First-principles data

MACE-MPA-0 (machine-learned potential) gives Ir₄P₄Te₃S [R3, no. 146] ((0001) in-plane biaxial strain of +1.5%) (remark: without LO-TO splitting) a highest zone-center phonon frequency of 356 cm⁻¹.
r2SCAN predicts that NbVO₅ [Ama2, no. 40] has a mean electronic relative permittivity of 3.394 and a long-wavelength refractive index (mean over directions) of 1.842.
r2SCAN gives wolframite-type ScNbO₄ [P2/c, no. 13] a volume of 12 Å³ per atom.
LDA gives Zr₄Ag [I4/mmm, no. 139] a density of states within about 0.2 eV of the Fermi level of 0.935 states/eV per atom.
HSE06 gives CoSi₂ [I4/mcm, no. 140] a volume of 12 Å³ per atom. Experiment gives CoSi2 (Fm-3m) a volume of 12.87 Å³/atom (diffraction).
HSE06 gives RbScIn2Cl6 [R3] a computed smallest direct gap of 4.324 eV, an elastic constant C11 of 20.10 GPa, an elastic constant C12 of 17.71 GPa, an elastic constant C13 of 9.56 GPa, an elastic constant C33 of 11.23 GPa and an elastic constant C44 of 5.10 GPa.
PBEsol gives Mg4ZnS5 [R3m] an elastic Debye temperature of 342.7 K.
DD-r2SCANH gives wurtzite ZnS (P = 4 GPa) a computed smallest direct gap of 4.140 eV. Experimentally, ZnS (2H, P63mc) at ambient pressure has a band gap of 3.91 eV (2 K, gap at Gamma).
RPA@r2SCAN gives VCr₃ [Fm-3m, no. 225] a formation energy of 0.0 eV per atom.
LDA predicts that PdCuSn₂ [Fm-3m, no. 225] has a lowest optical phonon at the zone centre (negative if imaginary) of 45.80 cm⁻¹.
vdW-DF3-opt1 gives NaLiAg₂HfS₄ [P-42m, no. 111] a volume of 24 Å³ per atom.
Stillinger-Weber (force field) gives CdHg₂TeSSe [P2₁, no. 4] (remark: without LO-TO splitting) a highest zone-center phonon frequency of 342 cm⁻¹.
r2SCAN predicts that IrCuAl4 [P4/mcc] has a lowest optical phonon at the zone centre (negative if imaginary) of 66.73 cm⁻¹.
PBEsol predicts that Ge₅Se₄Te [Immm, no. 71] has a computed band gap of 0.0 eV.
MACE-MPA-0 (machine-learned potential) gives L10 NiFe [P4/mmm, no. 123] (uniaxial strain ε = +3% along [100]) (remark: without LO-TO splitting) a highest zone-center phonon frequency of 244 cm⁻¹.
PBEsol predicts that CaLa2CuAl3Ge2 [Amm2] has a lowest optical phonon at the zone centre (negative if imaginary) of 89.28 cm⁻¹, an electron-phonon coupling constant λ of 0.612 and an electrons' mean free path at 300 K of 3.493 nm.
r2SCAN+D3(BJ)-ATM predicts that Cs₂MgI₂Cl₂ [I4/mmm, no. 139] (uniaxial strain ε = -0.75% along [100]) has a volume of 37 Å³ per atom.
HISS gives Ra₂Be₄AsP₃ [Amm2, no. 38] a computed band gap of 1.2 eV.
TM predicts that BaNi₂As₂ [P-3m1, no. 164] has a volume of 20 Å³ per atom.
mBEEF predicts that SbB₃N₄ [P-4m2, no. 115] has a formation energy of -0.4 eV per atom.
HSE06 predicts that BaSr₃S₄ [Cmmm, no. 65] has a volume of 29 Å³ per atom.
HLE16 gives In₂Ga₂S₃Se [R3m, no. 160] ((0001) in-plane biaxial strain of -1%) a computed band gap of 1.7 eV.
r2SCAN predicts that AlB₂N₃ [P3m1, no. 156] (remark: without LO-TO splitting) has a highest zone-center phonon frequency of 1176 cm⁻¹.
r2SCAN+D3(BJ) predicts that Sr₃CaTa₂O₉ [P-3m1, no. 164] has a volume of 14 Å³ per atom.